DFT results

Q: What does r²SCAN give for TiSnSb [Fddd]?
A: The total magnetic moment per atom is 0.00 μ_B/atom.

Task: estimate the GGA-PBEsol result for tetragonal TaNi6Ga [P4/mmm].
Answer: density 10.96 g/cm³, energy relative to competing phases -18 meV/atom and DOS at the Fermi level 0.15 per eV per atom

Task: estimate the r²SCAN result for P2-NaCoO2(20-21) surface [P63/mmc] (nonmagnetic calculation) (remark: may be polar).
Answer: surface formation energy 1.55 J m⁻²

Task: estimate the r²SCAN result for tetragonal La2Y2O [P4/mmm].
Answer: bulk modulus B 54 GPa

Q: What does r²SCAN+D3 give for BN [Fmm2]?
A: The E_exf is 21.5 meV Å⁻².

Task: estimate the r²SCAN result for the (010) surface of Ti3Bi [Cmcm].
Answer: r2SCAN-calculated hydrogen adsorption energy ΔE_H -1.18 eV, r2SCAN-calculated nitrogen adsorption energy ΔE_N -3.66 eV and r2SCAN adsorption energy of H relative to that of N 2.48 eV

Q: What does r²SCAN give for tetragonal Zn2SiSe4 [I-4]?
A: The total magnetic moment per atom is 0.00 μ_B/atom.

Task: estimate the r²SCAN result for α-CoV2O6 (remark: the magnetic order is undecided).
Answer: maximum local moment m_max 2.48 μ_B, magnetisation μ_0M 0.00 T and energy of the lowest non-ferromagnetic order relative to the ferromagnetic state 0.0 meV per magnetic atom
Experiment gives it an ordered moment of 4.77 μB (for Co, 4 K, neutron powder diffraction) and a saturation moment per atom of 0.5 μB (powder, in a saturating field, 2 K, SQUID-VSM).

Task: estimate the the study of a defect (r²SCAN, against HSE06's band edges) result for substitutional indium on the silicon site in monoclinic Zn2Si2SbAs3 [C2].
Answer: mid-gap defect formation energy in the most favourable chemical-potential limit 0.25 eV

Q: What does r²SCAN+rVV10 give for tetragonal ZrTiAs(110) surface [I4/mmm]?
A: The surface formation energy is 2.08 J m⁻².

Q: What does derived from HSE06, and from the study of self-trapping (r²SCAN+rVV10, with the carrier's self-interaction removed) give for monoclinic Li4Ca2MgSi2N6 [C2/m]?
A: The calculated bandgap minus the depth of the self-trapped hole (STH) level is 3.40 eV.

Task: estimate the r²SCAN result for hexagonal Nb2ReMn3 [P63/mmc].
Answer: density 10.03 g/cm³, energy relative to competing phases 25 meV/atom, cohesive energy per atom 5.10 eV/atom and DOS at the Fermi level 0.88 per eV per atom

Q: What does r²SCAN+rVV10 give for monoclinic Bi24CrSb7Te48 [Cm]?
A: The E_form is -0.19 eV/atom.

Q: What does DD-r²SCANH with spin-orbit coupling give for orthorhombic Ba2Lu2O5 [Pbam]?
A: The difference between the lowest direct and fundamental band gaps (E_dir − E_g) in DD-r2SCANH is 0.15 eV.

Task: estimate the HSE result for PbTi2O5 [Pmmn].
Answer: total magnetic moment per atom 0.00 μ_B/atom

Q: What does OFR2 give for tetragonal ErZn12 [I4/mmm]?
A: The density is 8.31 g/cm³ and the DOS at the Fermi level is 0.18 per eV per atom.